Simulation summary

formula, symmetry, measured, method, result
KY(TeO₃)₂, Pnma, "volume = 17.39 Å³/atom (298 K, diffraction)", vdW-DF2, volume 18.9 Å³/atom
rock-salt MnO, Fm-3m, "formation enthalpy = -96 kcal/mol, or -2.08 eV/atom (298 K)", BEEF-vdW, energy of formation -1.48 eV/atom